[r²SCAN] Al2Os2Si [P4/nmm]: volume = 13.4 Å³/atom
[r²SCAN] Cu6NaO24Ta8 [Pm-3]: volume = 11.2 Å³/atom
[r2SCAN+rVV10] InS6Zr3 [R-3]: volume = 26.1 Å³/atom
[r2SCAN+rVV10] Ba21P4S14 [C2/m]: volume = 36.7 Å³/atom
[r²SCAN] Cu2Mo4O13 [P-1]: volume = 13.7 Å³/atom
[r²SCAN] AsBe2Ge2P3 [Pc]: volume = 18.0 Å³/atom
[r²SCAN] Al4GeP3 [P-43m]: volume = 21.4 Å³/atom
[r²SCAN] KPd6Se8Y [Pm-3]: volume = 21.6 Å³/atom
[r2SCAN+rVV10] TlLaS2 [R-3m]: volume = 28.8 Å³/atom
[r²SCAN] FGdO47Sn23 [Amm2]: volume = 12.2 Å³/atom
[r2SCANh] MoSn15Ge8Si7As [P1]: volume = 27.7 Å³/atom
[r²SCAN] Ni2TiZr [Amm2]: volume = 15.1 Å³/atom
[r2SCAN+rVV10] AlAtPo [Pnma]: volume = 38.5 Å³/atom
[r²SCAN] Ge4Ni17Si3Ti6 [I4/mmm]: volume = 12.1 Å³/atom
[r²SCAN] Mg16Se13S3 [P63/mmc]: volume = 20.0 Å³/atom
[r2SCAN+rVV10] As3O13ReZn2 [P-3]: volume = 11.0 Å³/atom
[r²SCAN] La5Si3 [I4/mcm]: volume = 28.2 Å³/atom; vs lab value: volume = 28.05 Å³/atom (diffraction)
[r²SCAN] SbTe2Ti2 [P63/mmc]: volume = 26.0 Å³/atom
[r2SCAN+rVV10] arsenolite (arsenic(III) oxide): volume = 16.2 Å³/atom; vs lab value: volume = 16.97 Å³/atom (295 K, diffraction)
[r²SCAN] CuHoIn [P-62m]: volume = 20.5 Å³/atom
[r²SCAN] Mo4N6Sc [P-31m]: volume = 10.7 Å³/atom
[r2SCAN+D4] VO(AsO4) (vanadyl arsenate) [P4/n]: volume = 11.9 Å³/atom; vs lab value: VO(AsO4) (P21/c): volume = 11.92 Å³/atom (298 K, diffraction)
[r²SCAN] La3AsS3 [P213]: volume = 24.9 Å³/atom
[r2SCAN0] F48Pd7RbTaZn7 [R3]: volume = 12.6 Å³/atom
[r2SCAN+U] β-manganese(IV) oxide [P42/mnm]: volume = 9.2 Å³/atom; vs lab value: volume = 9.25 Å³/atom (diffraction)
[HSE06] InO4ScTl2 [P2/m]: volume = 15.1 Å³/atom
[HSE06] O13Sr5V3 [P63/m]: volume = 15.6 Å³/atom
[r²SCAN] KScHf3CN4 [R3m]: volume = 13.2 Å³/atom
[r2SCANh] Ba2PdSe [R-3m]: volume = 35.8 Å³/atom
[r²SCAN] Ag3F18Y4 [I-43m]: volume = 12.1 Å³/atom
[r²SCAN] Mn2B (dimanganese boride) [P-3m1]: volume = 11.2 Å³/atom; vs lab value: Mn2B (I4/mcm): volume = 9.29 Å³/atom (diffraction)
[r²SCAN] C15 Co2Nb [Fd-3m]: volume = 13.0 Å³/atom; vs lab value: volume = 12.95 Å³/atom (diffraction)